DFT results

r2SCAN meta-GGA run on α-spodumene (LiAlSi2O6) finished: C44 = 105 GPa, C66 = 85.4 GPa
r2SCAN meta-GGA run on half-Heusler zirconium nickel tin finished: C44 = 73.1 GPa, C66 = 73.1 GPa
r2SCAN meta-GGA run on B2 MgAg (#221) finished: C44 = 53.9 GPa, C66 = 53.9 GPa [measured: C44 = 47.55 GPa (single crystal, 300 K, ultrasonic pulse-echo)]
r2SCAN meta-GGA run on sinoite (disilicon dinitride oxide) finished: C44 = 146 GPa, C66 = 80.0 GPa